DFT results

CoOPdSe in R3m; PBE; volume: 15 Å³ per atom
ordered Sc0.5Ga0.5N in R-3m; PBEsol; volume: 10 Å³ per atom
NbAg in P4/mmm, -1.5% biaxial strain in the (001) plane; PBEsol; volume: 17 Å³ per atom
ordered YIn0.5Ga0.5S3 in P-6m2; PET-MAD-S 1.6 (machine-learned potential); volume: 24 Å³ per atom
BaH6Pb in R-3m; MACE-MPA-0 (machine-learned potential); volume: 14 Å³ per atom
AsBiGaIn in Cm; r2SCAN; volume: 30 Å³ per atom
Na2NiO2 in I4/mmm; PBEsol (remark: not the ground state); volume: 14 Å³ per atom [measured: Na2NiO2 (Cmc21): volume 11.84 Å³/atom (diffraction)]
spinel CdS4Y2, +3% biaxial strain in the (001) plane; PBEsol; volume: 25 Å³ per atom